DFT results

SrCd2As2 in P-3m1 by DFT-PBE -> volume 26.6 Å³ per atom
GeBr2, isolated sheet by PET-OMAD-S (machine-learned potential) (remark: without LO-TO splitting) -> top optical phonon 210 cm⁻¹
Bi2Se3 in Pnma, -4.5% biaxial strain in the (010) plane by DFT (LDA) -> theoretical smallest direct gap 0.604 eV [measured: unstrained Bi2Se3 (tetradymite type, R-3m): band gap 0.28 eV]
ScAl3O6 in R3 by DFT (LDA) -> energy of formation -3.68 eV per atom
Ga2Al4PAs5 in P3m1 by PBEsol+D3(BJ) -> hole mass (harmonic mean over directions) 0.229 m_e
CrRe in Pm-3m, at 16 GPa by DFT-PBE -> lattice constant a 2.939 Å, density 15.58 g/cm³, mean distance to the nearest neighbour 2.546 Å, mean distance from the Cr site to its 8 nearest neighbours 2.546 Å
Fe2Co2Pt in R3m by EAM (force field) -> shear modulus (Hill average) 44.88 GPa, Young's modulus (Hill average) 122.9 GPa, elastic constant C11 250.2 GPa, elastic constant C12 126.8 GPa, elastic constant C13 97.41 GPa, elastic constant C33 265.9 GPa
InTe in P-6m2 by PET-OMat-S+D3(BJ) (machine-learned potential) -> lowest optical phonon at the zone centre (negative if imaginary) 18.75 cm⁻¹
Ge4S7Se in R3m by MACE-MPA-0 (machine-learned potential) -> shear modulus (Hill average) 30.71 GPa, Young's modulus (Hill average) 78.68 GPa, elastic constant C11 104.4 GPa, elastic constant C12 37.54 GPa, elastic constant C13 33.78 GPa, elastic constant C33 120.4 GPa
cubic K2SiF6 in Fm-3m, +1.6% uniaxial strain along [001] by HSE06@PBE -> theoretical smallest direct gap 9.387 eV [measured: unstrained K2SiF6 (Fm-3m): optical gap 9.6 eV (powder, 7.3 K, exciton peak in synchrotron VUV luminescence excitation spectrum)]
Tl2ClBr in Amm2 by PET-MAD-S 1.6 (machine-learned potential) -> energy of formation -1.14 eV per atom
InGaAlP3 in P3m1 by DFT-PBEsol -> hole mass (harmonic mean over directions) 0.248 m_e, shear modulus (Hill average) 41.63 GPa, Young's modulus (Hill average) 106.0 GPa, elastic constant C11 140.6 GPa, elastic constant C12 49.68 GPa
In2PAs in I-42d, +0.8% biaxial strain in the (100) plane by GFN1-xTB (tight binding) -> volume 27.4 Å³ per atom
kyawthuite (BiSbO4), +3.6% shear strain between [010] and [001] by DFT-PBEsol -> theoretical smallest direct gap 2.741 eV
InB6N7 in Fmm2 by DFT (LDA) (remark: doubtful: it includes the strain energy of another functional's geometry) -> energy of formation -1.11 eV per atom
Sc3AlN4 in P4/mmm by PET-MAD-S 1.6 (machine-learned potential) (remark: without LO-TO splitting) -> top optical phonon 757 cm⁻¹
Y2NiAlO6 in R-3 by SevenNet-0 (machine-learned potential) -> volume 10.8 Å³ per atom
Ta3NbS8, sheet, +3% biaxial strain in its plane by DFT-r2SCAN -> lowest optical phonon at the zone centre (negative if imaginary) 92.88 cm⁻¹
Ba2SnTiO6 in Fm-3m by r2SCAN0 -> theoretical band gap 5.65 eV
Nb2Se5 in I4/mmm, at 2 GPa by LAK -> density of states within about 0.2 eV of the Fermi level 0.467 states/eV per atom
Al2PBi in R-3m, +1.2% biaxial strain in the (0001) plane by PET-MAD-S 1.6 (machine-learned potential) -> energy relative to the unstrained cell 2.838 meV/atom, mean in-plane stress, positive in tension 1.806 GPa
Hf4AuAgAl6 in C2/m, +2% biaxial strain in the (001) plane by DFT-PBEsol -> mean in-plane stress, positive in tension 5.245 GPa
Al3InAs4 in P-43m, on the lattice of InGa3As4 by HSE06@PBE -> theoretical band gap 2.08 eV
MnFe2Al in I4/mmm, at 12 GPa by DFT (LDA) -> largest spin moment on one atom 1.935 μB